{"formula": "Mo1 Nb2 Ru9", "sg": "P4/mmm", "case": "under biaxial strain of -4.5% in the (110) plane", "xc": "DFT (LDA)", "DOS within ~0.4 eV of EF [states/eV per atom]": 0.984}
{"formula": "NbMn2Al", "sg": "Fm-3m", "case": "no spin", "xc": "r2SCAN+rVV10", "DOS within ~0.4 eV of EF [states/eV per atom]": 1.347}
{"formula": "VRu2NbO8", "sg": "Pm", "xc": "DFT-r2SCAN", "remark": "doubtful: the average over energy may be far from the value at the Fermi level itself, and can even change the other way", "DOS within ~0.4 eV of EF [states/eV per atom]": 0.385}
{"formula": "HfTiN2", "sg": "C2", "case": "+2.4% biaxial strain in the (001) plane, other dimensions held", "xc": "DFT-r2SCAN", "DOS within ~0.4 eV of EF [states/eV per atom]": 0.401}
{"formula": "S10 Ta3 V1", "sg": "Pmm2", "xc": "optB88-vdW", "DOS within ~0.4 eV of EF [states/eV per atom]": 0.471}
{"formula": "Si8 Ta1 Ti2 Zr1", "sg": "Amm2", "xc": "DFT (LDA)", "DOS within ~0.4 eV of EF [states/eV per atom]": 0.353}
{"formula": "pyrite cobalt disulfide", "measured": "ordered moment = 0.85 μB (for Co, neutron diffraction)", "xc": "DFT-PBE", "DOS within ~0.4 eV of EF [states/eV per atom]": 0.494, "spin polarization around the Fermi energy [%]": 44.45, "maximum site-projected spin moment [Bohr magnetons]": 0.855}
{"formula": "LiHgC12", "sg": "P6/mmm", "xc": "DFT-PBE", "DOS within ~0.4 eV of EF [states/eV per atom]": 0.133, "elastic constant C11 [GPa]": 576.7, "elastic constant C12 [GPa]": 93.71, "elastic constant C13 [GPa]": -0.05, "elastic constant C33 [GPa]": 2.06, "elastic constant C44 [GPa]": 0.08}